r2SCAN-L predicts that Na substituting for Mg (site 2 of 2) in Mg3CdO4 in Pmn21 (1 in 12) has a total spin moment m_s of the cell of 1 μ_B and a maximum local spin moment of 0.137 μ_B. HSE predicts that Cs2AgCoI5Cl in Cm has a ΔH_mix relative to Cs2AgCoCl6 (P-3m1) and Cs2AgCoI6 (P-3m1) of 5.117 meV per atom. PET-MAD-S 1.6 (machine-learned potential) predicts that monoclinic YCuSi3 in P2/m, monoclinic has an average volume per atom of 17.0 Å3/atom. N12 predicts that Br substituting for O (3-fold site) in HfNb3O6 in R-3 (1 in 24) has a total spin moment m_s of the cell of 0.996 μ_B and a maximum local spin moment of 0.257 μ_B. r²SCAN predicts that Pt replacing Pd (Pt_Pd) (next to 10 Cu and 2 Pd) in monoclinic Pd5Cu7 in C2/m, monoclinic (6.67% Pt) has a cell parameter a of 11.10 angstrom, a cell parameter along the b axis of 3.717 angstrom, a lattice parameter c of 8.416 angstrom, a ⟨d_NN⟩ (dopant site, 12-fold coordination) of 2.632 angstrom and a relative variation of the volume per atom of 0.169 %. HSE06+D3 predicts that Sn3O4 in P21/c has a theoretical band-gap energy of 2.56 eV. Measurements on Sn3O4 (P21/c) find a band gap of 2.61 eV (nanostructure, diffuse reflectance). HSE gives the (100) surface of imiterite (Ag2HgS2) in P21/c (11.6 Å film) an E_vac − E_VBM of 6.19 eV. GGA-PBEsol gives monoclinic Pb4O2SBr2(010) in C2/m, monoclinic (4.1 Å film) a surface energy per unit area of 0.30 J/m².